Computed values

Compound  Space group  Case  Theory  Remark  Calculated VBM–CBM gap [eV]  expt.
α-quartz SiO2  P3221  -  PBE+D3  -  5.8  band gap = 9.0 eV (quartz, approximate)
CuPt-ordered Al₀.₅Ga₀.₅As  -  -  LDA  -  0.9  -
Ti3C2  R3m  +3% biaxial strain in the (0001) plane  optB86b-vdW  -  0.0  -
monoclinic CuInSi₂O₆  C2/c  -  HSE06  -  2.8  -
monoclinic Cd₆S₃Se₂Te  Cm  under uniaxial strain of -1% in the [100] direction  LDA  -  0.3  -
rhombohedral HfNaTeSe  R3m  external pressure of 8 GPa  PBE  -  0.0  -
LiInOTe  Pmm2  -1.5% biaxial strain in the (001) plane  r2SCAN  doubtful: it relaxed to a cell whose proportions differ from the given one's by over 8%  0.0  -
monoclinic ordered Sn₀.₅Ge₀.₅Se  Pm  shear strain of +3.6% between the [001] and [010] directions  PBEsol0  doubtful: the step to a band edge, which was taken from another method's bands, may not hold here  0.9  -
TaVO5  P2/m  -  MS2  -  0.4  -
monoclinic MgHfSi₂O₇  C2  -2.4% (010) biaxial strain  HSE06@PBE  -  6.5  -
Au3La  P4/mmm  -  PBE+D3(BJ)  -  0.0  -
monoclinic YGa₂AlN₄  Pm  -  PBEsol  -  1.3  -
Hf3ZrO8  Amm2  +1.5% biaxial strain in the (010) plane  HSE06@PBE  -  6.4  -
tetragonal ZnGeO₂  P4/nmm  -  HSE06@PBE  -  2.5  -
tetragonal ordered Sc₀.₅In₀.₂₅Al₀.₂₅N  P4/mmm  under uniaxial strain of -1.5% in the [001] direction  PBEsol  -  0.8  -
CuAlCr4S8  F-43m  -  PBE0  -  2.2  -
Nb3CrN4  Imm2  -  r2SCAN  -  0.0  -
rhombohedral AgNO₃  R3c  under uniaxial strain of -1% in the [0001] direction  LDA  -  1.5  -
stibnite-type Bi₂S₃  -  -1.2% (001) biaxial strain  PBE+D3  -  1.3  unstrained Bi2S3 (orthorhombic, Pnma): band gap = 1.3 eV
tetragonal YGaP₂  P4̄m2  lattice fixed to that of InGaP₂  revPBE  -  0.5  -
cubic ZrSiO₄  F4̄3m  -  PBE  -  4.9  ZrSiO4 (body-centred tetragonal, I41/amd): band gap = 6.5 eV (approximate)
tetragonal ordered Ba₀.₅Ca₀.₅NbO₃  P4/mmm  under uniaxial strain of +2.25% in the [100] direction  optB88-vdW  -  0.0  -
rhombohedral ordered Mg₀.₅Cd₀.₅S  R3m  +3% equibiaxial strain in (101̄0), other strain components zero  HSE06@PBE  -  2.6  -
trigonal HfTeSe  P3m1  -  PBE+D3(BJ)  -  0.0  -
tetragonal ordered Ge₀.₅Si₀.₅O₂  I4₁md  -  WC  -  3.0  -
tetragonal LaNiBN  P4/nmm  +0.8% (110) biaxial strain  PBEsol  -  0.0  unstrained LaNiBN (P4/nmm): band gap = 0 eV (a metal, no gap)
tetragonal ZnSnS₂  P4/nmm  external pressure of 2 GPa  r²SCAN+SOC  -  0.0  -
α-CoSO₄  -  external pressure of 1.5 GPa  HSE06  -  4.7  -
rhombohedral ordered Ge₀.₅Si₀.₅CrTe₃  R3  -  HSE06  -  0.8  -
triclinic YTaBr₇Cl  P1  -  r²SCANh  -  2.3  -
orthorhombic ordered Sn₀.₅Ge₀.₅Se₀.₅Te₀.₅  Pmn2₁  under uniaxial strain of +0.75% in the [100] direction  GW (G0W0@PBE)  -  0.5  -
KCu3O2  R-3m  -  PBE  -  1.4  -